With PBEsol, we obtain for AuSn₂ (No. 166) (+2.25% shear strain between [11-20] and [0001]) a DOS within ~0.2 eV of EF of 0.500 states/eV per atom, a mean carrier speed at the Fermi energy of 9.487 10⁵ m/s, a strain energy of 0.518 meV/atom and a shearing stress of 0.252 GPa.

Calculations on Mo₂RuRh₃Si₂ (No. 107) (-2.4% uniaxial strain along [110], other dimensions held) with LAK yield a DOS within ~0.2 eV of EF of 0.418 states/eV per atom.

Calculations on SrCd₂Sn₂ (No. 139) (on the lattice of SrCd2Ge2) with PBEsol yield a DOS within ~0.2 eV of EF of 0.396 states/eV per atom, a direction-averaged Drude plasma frequency of 4.860 eV, a ħω_p,ab of 4.552 eV, an intraband plasma frequency ωp (E ∥ c) of 5.423 eV, an orientationally averaged ρλ figure of merit of 15.31 10⁻¹⁶ Ω m² and an ab-plane ρ × λ of 19.40 10⁻¹⁶ Ω m².

Calculations on YCuZn (Cmcm) with WC yield a DOS within ~0.2 eV of EF of 0.651 states/eV per atom.

With vdW-DF-cx, we obtain for Hf2TaSe4Te2 (P3m1) (+1% uniaxial strain along [1-100], other dimensions held) a DOS within ~0.2 eV of EF of 0.379 states/eV per atom.

Calculations on SnTaF₆ (No. 225) with r²SCAN yield a DOS within ~0.2 eV of EF of 1.560 states/eV per atom.

With LDA, we obtain for Mg2CoAg (P4/mmm) a DOS within ~0.2 eV of EF of 0.614 states/eV per atom and a mean carrier speed at the Fermi energy of 3.960 10⁵ m/s.

With PBEsol, we obtain for HfZrGe₂As₂ (No. 99) a DOS within ~0.2 eV of EF of 0.342 states/eV per atom, a shear modulus (VRH average) of 77.86 GPa, an aggregate Young's modulus Y (VRH) of 193.0 GPa, an elastic modulus C11 of 232.9 GPa, an elastic modulus C12 of 72.12 GPa and an elastic modulus C13 of 65.54 GPa.

Calculations on NbAuAl₂ (No. 123) (on the lattice of NbRhAl2) with revTPSS yield a DOS within ~0.2 eV of EF of 0.355 states/eV per atom and a mean carrier speed at the Fermi energy of 5.714 10⁵ m/s.

Calculations on SrMgZn₂Ge₂ (No. 164) (-2.4% biaxial strain in the (0001) plane) with PBEsol yield a DOS within ~0.2 eV of EF of 0.162 states/eV per atom, a strain energy of 11.14 meV/atom and an average in-plane normal stress (+ tensile, − compressive) of -3.636 GPa.

With r²SCAN, we obtain for Mg₃Zr₂ (No. 166) (+1% biaxial strain in the (0001) plane) a DOS within ~0.2 eV of EF of 0.613 states/eV per atom, a strain energy of 1.722 meV/atom and an average in-plane normal stress (+ tensile, − compressive) of 1.288 GPa.

Calculations on LaPdP (No. 194) with PBEsol+SOC yield a DOS within ~0.2 eV of EF of 0.356 states/eV per atom.

With r²SCAN, we obtain for BaMgCu₂P₂ (No. 164) a DOS within ~0.2 eV of EF of 0.081 states/eV per atom.

Calculations on Ta₃Rh₅ (No. 65) (+1.6% biaxial strain in the (001) plane, other dimensions held) with PBEsol yield a DOS within ~0.2 eV of EF of 0.823 states/eV per atom, a strain energy of 13.20 meV/atom and an average in-plane normal stress (+ tensile, − compressive) of 8.522 GPa.

With LDA, we obtain for Y2PdAg (Fm-3m) a DOS within ~0.2 eV of EF of 0.733 states/eV per atom and a mean carrier speed at the Fermi energy of 5.112 10⁵ m/s.

With AM05, we obtain for δ-Al₃Ni₂ (+0.75% shear strain between [0001] and [11-20]) a DOS within ~0.2 eV of EF of 0.265 states/eV per atom.

With r2SCAN+SOC, we obtain for CaCu2Sn (P4/mmm) (on the lattice of CaPd2Sn) a DOS within ~0.2 eV of EF of 0.416 states/eV per atom and a mean carrier speed at the Fermi energy of 7.798 10⁵ m/s.

With PBEsol, we obtain for Co₂C (No. 58) (-2.4% uniaxial strain along [100]) a DOS within ~0.2 eV of EF of 0.876 states/eV per atom, a strain energy of 3.564 meV/atom and a uniaxial stress σ (positive in tension) of -5.402 GPa.

With PBEsol, we obtain for SnFe₃Ge₂ (No. 191) (-1.5% uniaxial strain along [11-20], other dimensions held) a DOS within ~0.2 eV of EF of 1.023 states/eV per atom, a spin polarisation in the vicinity of the Fermi level of -66.44 %, a maximum local spin moment of 1.248 μ_B, a strain energy of 2.855 meV/atom and a uniaxial stress σ (positive in tension) of -4.379 GPa.

With r2SCAN-L, we obtain for CoZnSi (P21/m) (on the lattice of CoAlSi) a DOS within ~0.2 eV of EF of 0.450 states/eV per atom.

With rev-vdW-DF2, we obtain for Hf3SSe2Te3 (P3m1) (-1.5% biaxial strain in the (0001) plane) a DOS within ~0.2 eV of EF of 0.227 states/eV per atom.

With HSE06, we obtain for Cd3N2 (P-3m1) a DOS within ~0.2 eV of EF of 0.058 states/eV per atom.

With LDA (VWN), we obtain for NbWAl (No. 74) a DOS within ~0.2 eV of EF of 0.657 states/eV per atom.

Calculations on Al (-2.4% uniaxial strain along [111]) with LAK yield a DOS within ~0.2 eV of EF of 0.332 states/eV per atom, a mean carrier speed at the Fermi energy of 15.67 10⁵ m/s, a direction-averaged Drude plasma frequency of 12.38 eV, a ħω_p,ab of 12.54 eV, an intraband plasma frequency ωp (E ∥ c) of 12.05 eV and an orientationally averaged ρλ figure of merit of 5.478 10⁻¹⁶ Ω m². When unstrained Al (Fm-3m) is measured, the plasma energy is 15.3 eV (Drude fit to optical data), the plasma energy is 14.76 eV (Drude fit to measurements, epsilon infinity taken as 1), the plasma energy is 14.8 eV and the product of resistivity and mean free path is 7.6 10⁻¹⁶ Ω m² (single crystal, by Fuchs' model, residual resistivity against thickness).

With PBEsol, we obtain for VNi2Si2 (I4/mmm) a DOS within ~0.2 eV of EF of 0.570 states/eV per atom, a spin polarisation in the vicinity of the Fermi level of -11.26 % and a maximum local spin moment of 0.758 μ_B.

With r2SCAN+SOC, we obtain for Hf₂TiN₂ (No. 166) (+1.12% shear strain between [0001] and [1-100]) (remark: doubtful: the average over energy may be far from the value at the Fermi level itself, and can even change the other way) a DOS within ~0.2 eV of EF of 0.391 states/eV per atom.

Calculations on Nb₄CN (No. 65) with r2SCAN+D3(BJ)-ATM yield a DOS within ~0.2 eV of EF of 0.620 states/eV per atom.

With HSE06, we obtain for TiMo₂Mn (No. 216) (on the lattice of WMo2Mn) a DOS within ~0.2 eV of EF of 0.772 states/eV per atom and a mean carrier speed at the Fermi energy of 4.354 10⁵ m/s.

Calculations on Sc₆O (No. 162) (-1.5% uniaxial strain along [0001]) with r2SCAN-L yield a DOS within ~0.2 eV of EF of 1.470 states/eV per atom, a strain energy of 2.017 meV/atom and a uniaxial stress σ (positive in tension) of -1.892 GPa.

Calculations on SrPd4In (F-43m) with HISS+SOC yield a DOS within ~0.2 eV of EF of 0.320 states/eV per atom.

With optB86b-vdW, we obtain for YAuAgAl (F-43m) a DOS within ~0.2 eV of EF of 0.392 states/eV per atom and a mean carrier speed at the Fermi energy of 6.865 10⁵ m/s.

Calculations on Mg₂LuZn₄ (No. 139) with WC yield a DOS within ~0.2 eV of EF of 0.334 states/eV per atom.